zinc-blende GaAs(110) surface, film 14.2 angstroms in thickness by HSE06@PBE => electron affinity 3.95 eV; vs lab value: electron affinity 4.07 eV (single crystal, (110) face, photoelectric threshold minus gap)
MnSe (C2/m), substitutional Cl impurity at the Se site (Cl_Se), +2% biaxial strain in the (11-20) plane, 1/18 doping by AM05 (remark: doubtful: it includes the strain energy of another functional's geometry) => energy of substitution 0.23 eV
PdSeS(100) surface (Pca21), film 5.8 angstroms in thickness by DFT (PBEsol) => calculated electronic band gap 0.70 eV; vs lab value: bulk PdSeS (alloy, Pbca): band gap 0.65 eV
HgS (P63mc), Bi substituting for S (site 1 of 2), under +0.75% of biaxial strain in the (0001) plane, 1 in 16 by MS2 (remark: doubtful: it includes the strain energy of another functional's geometry) => energy of substitution 1.49 eV
AlGaAsSb(11-20) surface (P3m1), film 4.2 angstroms in thickness by HSEsol => electron affinity 3.58 eV
Ge2SiC(11-20) surface (P3m1), film 3.5 angstroms in thickness by r2SCAN meta-GGA => IP 4.97 eV
InLiRbCsCl6 (R3m) by r2SCAN meta-GGA => direction-averaged hole mass m_h (harmonic mean) 1.645 m0, ΔH_mix relative to Cs2LiInCl6 (R-3m) and Rb2LiInCl6 (R-3m) 1.497 meV/atom
Al3InCu2 (Fmm2) by PET-OMat-S (machine-learned potential) => K_0 83 GPa
NiPtGeSi (Pmn21) by DFT (PBEsol) => electronic density of states at the Fermi level N(E_F) 0.308 states/eV per atom
InCuF4 (C2/m), substitutional Sn impurity at the In site (Sn_In), 1/5 substitution by RPBE => net spin magnetisation per cell 1 μB, maximum spin magnetic moment on a single atom 0.214 μB
Ga3Al3As2P4 (Cm) by r2SCAN+D3(BJ) (remark: doubtful: it includes the strain energy of another functional's geometry) => heat of formation -0.58 eV atom⁻¹
GeTiO3 (P4mm) by vdW-DF => calculated electronic band gap 2.02 eV
Bi4S3Te3 (C2/m), two-dimensional crystal, 2L by DFT-LDA => cleavage energy E_cl 0.23 J/m2
GaInS2 (R3m), two-dimensional crystal, 1-layer slab by DFT-LDA (remark: doubtful) => IP 6.25 eV
Ga2Sc2Li(100) surface (P4/mbm), film 10.3 angstroms in thickness by DFT (PBE) => mean nearest-neighbour (NN) spacing 2.721 Å, height difference between the highest and lowest nuclei in the film 8.969 Å, closest atom–atom distance 2.658 Å
TiGeSi2N4O2 (P1) by r2SCAN+rVV10 (remark: doubtful: it includes the strain energy of another functional's geometry) => heat of formation -1.61 eV atom⁻¹